Rb2Sb4O11 (C2/m): calculated and measured properties

Volume
- calculated, DFT-r2SCAN: 15.82 Å³/atom
- calculated, DFT-HSE06: 15.81 Å³/atom
- expt.: 15.59 Å³/atom (120 K, diffraction)